Calculated properties

* Li2MnGe2 in #74: PBE volume 16.2 Å³/atom
* MnSe in P63/mmc, -0.5% uniaxial strain along [0001]: r2SCAN volume 19.7 Å³/atom; vs lab value: unstrained MnSe (P63mc): volume 24.70 Å³/atom (diffraction)
* tetragonal GeO2, -1% biaxial strain in the (001) plane: revTPSS volume 9.2 Å³/atom; vs lab value: unstrained GeO2 (P42/mnm): volume 9.26 Å³/atom (diffraction)
* cubic CsPbBr3: PET-OMAD-S (machine-learned potential) volume 40.5 Å³/atom; vs lab value: volume 40.45 Å³/atom (diffraction)
* V4Hf2C5 in R-3m: PET-OMat-S (machine-learned potential) volume 11.6 Å³/atom
* RhBi2 in #14: MACE-MPA-0 (machine-learned potential) volume 25.4 Å³/atom; vs lab value: volume 24.14 Å³/atom (diffraction)
* WS3 in #221: rev-vdW-DF2 volume 25.4 Å³/atom
* ordered ZnGe0.25Si0.75Sb2 in #81: PBE volume 29.0 Å³/atom
* GeCSi2O8 in #143, at 10 GPa: PET-OMAD-S (machine-learned potential) volume 12.2 Å³/atom
* TiWC in P3m1: SevenNet-0 (machine-learned potential) volume 13.0 Å³/atom
* ScPdSn in F-43m: MACE-MPA-0 (machine-learned potential) volume 22.3 Å³/atom
* MgGe2O3 in #99: LDA volume 14.0 Å³/atom
* ordered Mg0.5Zn0.5Si0.5Ge0.5O3 in #146, +0.5% uniaxial strain along [0001]: PBE volume 9.7 Å³/atom
* Ti2PtNiSi4 in #6: PBE volume 14.9 Å³/atom
* PbZrO3 in #99, +0.75% biaxial strain in the (001) plane: PBEsol volume 14.5 Å³/atom; vs lab value: unstrained PbZrO3 (Pbam): volume 14.25 Å³/atom (300 K, diffraction)
* o-Ni4B3: PET-MAD-S 1.6 (machine-learned potential) volume 8.2 Å³/atom; vs lab value: volume 8.36 Å³/atom (diffraction)